Calculated properties

Within MACE-MPA-0 (machine-learned potential), Nb2FePt3 in R-3m (remark: not the ground state; without LO-TO splitting) is found to have a highest zone-center phonon of 300 cm⁻¹.
Within BKS (force field), SiO2 (silicon(IV) oxide) in I41/amd (under 1.5 GPa) is found to have an enthalpy relative to the Fd-3m structure of -255.5 meV/atom.
Ge3Si5 in P3m1 was studied in GFN1-xTB (tight binding), where its volume equals 22.9 Å³ per atom.
Within CHGNet 0.3.0 (machine-learned potential), ZrSi2 (zirconium disilicide) in Fddd (remark: without LO-TO splitting) is found to have a highest zone-center phonon of 297 cm⁻¹.
Within vdW-DF-cx, Ba3HfO5 in I4/mcm is found to have a calculated band gap of 2.72 eV.
Within DFT (PBEsol), Ga4Sb3P in P-43m is found to have a density of 5.343 g/cm³, a mean distance to the nearest neighbour of 2.502 Å, a lattice constant a of 5.942 Å and a mean distance from the Ga site to its 4 nearest neighbours of 2.576 Å.
Sc2O2Se in I4/mmm was studied in WC, where its hole mass (harmonic mean over directions) equals 0.479 m_e.
Within DFT (PBEsol), Ti2NbN3 in P-3m1 is found to have a density of states within about 0.2 eV of the Fermi level of 0.455 states/eV per atom.
Ni2AsI in R3m was studied in DFT (PBEsol), where its volume equals 20.3 Å³ per atom.
CsRbClI in P4mm (-3.6% biaxial strain in the (001) plane) was studied in optB88-vdW, where its electron effective mass equals 0.37 electron masses.
Al6P4SbAs in Cm was studied in rVV10 (remark: doubtful), where its electron effective mass equals 0.33 electron masses.
Within HSE06 hybrid DFT, MgBa2TeO6 in Fm-3m is found to have a calculated smallest direct gap of 3.935 eV.
Within DFT (PBEsol), AgCl (silver monochloride) in P63mc is found to have a volume of 25.4 Å³ per atom. Experiment gives AgCl (Fm-3m) a volume of 21.33 Å³/atom (diffraction).
PbLa2TiO6 in R32 (under 6 GPa) was studied in r2SCAN meta-GGA, where its calculated smallest direct gap equals 1.693 eV.
Within MACE-MPA-0 (machine-learned potential), an isolated sheet of GeSSe is found to have a lowest optical phonon at the zone centre (negative if imaginary) of 123.0 cm⁻¹.
Li2SrSnS4 in I-42m (at 3 GPa) was studied in DFT (PBE), where its hole mass (harmonic mean over directions) equals 0.730 m_e.